| Compound | Symmetry | System | measured | Functional | Result |
|---|---|---|---|---|---|
| HfTiVN3 | I4mm | (001) in-plane biaxial strain of +2.4% | - | GGA-PBEsol | lattice constant a 3.105 Å; lattice constant c 12.78 Å; density 8.608 g/cm³; mean distance to the nearest neighbour 2.050 Å; shortest distance from Ti to its first shell of neighbours 1.982 Å; longest distance from Ti to its first shell of neighbours 2.255 Å |
| Ni4GeSi3 | R3 | - | - | DFT-LDA | lattice constant a 6.311 Å; lattice constant c 7.833 Å; density 7.221 g/cm³; mean distance to the nearest neighbour 2.343 Å |
| GaAl3P2Sb2 | P-4m2 | (001) in-plane biaxial strain of +3% | - | GGA-PBE | lattice constant a 4.276 Å; lattice constant c 11.28 Å; density 3.671 g/cm³; mean distance to the nearest neighbour 2.539 Å; shortest distance from Al to its first shell of neighbours 2.464 Å; longest distance from Al to its first shell of neighbours 2.665 Å |
| WMoO6 | Imma | - | - | r2SCAN meta-GGA | lattice constant a 7.487 Å; lattice constant b 7.487 Å; lattice constant c 8.039 Å; density 5.539 g/cm³; mean distance to the nearest neighbour 1.811 Å; shortest distance from Mo to its first shell of neighbours 1.719 Å |
| mullite-type Bi2Al4O9 | - | - | a = 7.72, b = 8.108, c = 5.703 Å (rotating-crystal X-ray diffraction, on the paper's own axes), density 6.12 g/cm³ | GGA-PBEsol | lattice constant a 7.692 Å; lattice constant b 8.151 Å; lattice constant c 5.709 Å; density 6.216 g/cm³; mean distance to the nearest neighbour 1.858 Å; shortest distance from O to its first shell of neighbours 1.746 Å |
| La4TeS3O4 | Cm | +1% biaxial strain in the (100) plane | - | GGA-PBE | lattice constant a 5.994 Å; lattice constant b 13.72 Å; lattice constant c 6.122 Å; density 5.562 g/cm³; mean distance to the nearest neighbour 2.361 Å; shortest distance from S to its first shell of neighbours 2.146 Å |
| CdHgZn2S4 | Cm | (100) in-plane biaxial strain of -1% | - | GGA-PBEsol | lattice constant a 13.38 Å; lattice constant b 3.910 Å; lattice constant c 6.762 Å; density 5.450 g/cm³; mean distance to the nearest neighbour 2.365 Å; shortest distance from Hg to its first shell of neighbours 2.498 Å |
| CoNi4Si10 | C2/m | (001) in-plane biaxial strain of -1% | - | GGA-PBEsol | lattice constant a 12.47 Å; lattice constant b 3.764 Å; lattice constant c 9.290 Å; density 4.996 g/cm³; mean distance to the nearest neighbour 2.299 Å; shortest distance from Ni to its first shell of neighbours 2.302 Å |